Computed values

[DFT-PBEsol] Ga3AlPAs3 (Pmm2), -1.5% uniaxial strain along [010] (remark: without LO-TO splitting): highest phonon wavenumber at q = 0 (without LO–TO splitting) = 413 cm^-1
[rVV10] AlSnTe3 (P-31m), -1% biaxial strain in the (0001) plane: volume = 32.8 Å3/atom
[r²SCAN+rVV10] Co2AlSi2 (P-3m1, no. 164), -0.75% (10-10) biaxial strain: density of states within about 0.2 eV of the Fermi energy = 0.283 states/eV per atom
[DFT-r2SCAN] MnPd2Pb (Fm-3m, no. 225), at the lattice parameters of MnPd2Sn (remark: without LO-TO splitting): highest phonon wavenumber at q = 0 (without LO–TO splitting) = 178 cm^-1
[PET-OMat-S (machine-learned potential)] MgZn2S3 (P3m1, no. 156), +1% (0001) biaxial strain, out-of-plane dimension fixed: strain energy = 1.965 meV/atom, average in-plane stress (tensile positive) = 1.451 GPa
[DFT-PBEsol] ordered Cd0.8Hg0.2Se0.2Te0.8 (I-4, no. 82), uniaxially strained by +2.4% along [110], zero transverse strain: min. optical phonon freq. at Γ (imag. as negative) = 33.15 cm^-1
[vdW-DF3-opt1] Si2CGe (P3m1), +0.8% biaxial strain in the (0001) plane: volume = 15.4 Å3/atom
[DFT-HSE06] ordered Mg0.5Zn0.5Se0.25S0.75 (C2, no. 5): calculated band-gap energy = 3.64 eV
[DFT (LDA)] silver aluminum diselenide (AgAlSe2) (P-4m2, no. 115): volume = 23.4 Å3/atom [measured: AgAlSe2 (I-42d): volume = 23.83 Å³/atom (diffraction)]
[DFT-PBEsol] K2NiF4-type Ba2ZrO4, -3% (001) biaxial strain: ε(0) = 32.2
[vdW-DF3-opt2] Ir5Pt3 (P4/mmm): density of states within about 0.2 eV of the Fermi energy = 1.308 states/eV per atom
[HSE06+D3(BJ)] InAl3S4 (P63mc) (remark: without LO-TO splitting): highest phonon wavenumber at q = 0 (without LO–TO splitting) = 505 cm^-1
[PET-OMAD-S (machine-learned potential)] wurtzite indium(III) phosphide (P63mc, no. 186): min. optical phonon freq. at Γ (imag. as negative) = 52.42 cm^-1
[PET-OMAD-S (machine-learned potential)] ordered Cd0.5Hg0.25Zn0.25Te (Amm2, no. 38): ΔEf = -0.31 eV atom⁻¹
[rev-vdW-DF2] Y2Sc2InN5 (R3m, no. 160) (remark: doubtful: it includes the strain energy of another functional's geometry): ΔEf = -1.60 eV atom⁻¹
[DFT-HSE06] AuAg2Sn (P4/mmm, no. 123): density of states within about 0.2 eV of the Fermi energy = 0.261 states/eV per atom, mean Fermi speed = 12.67 10⁵ m/s, shear modulus (VRH average) = 21.64 GPa, E_VRH = 59.99 GPa, elastic constant C11 = 113.2 GPa, elastic constant C12 = 93.46 GPa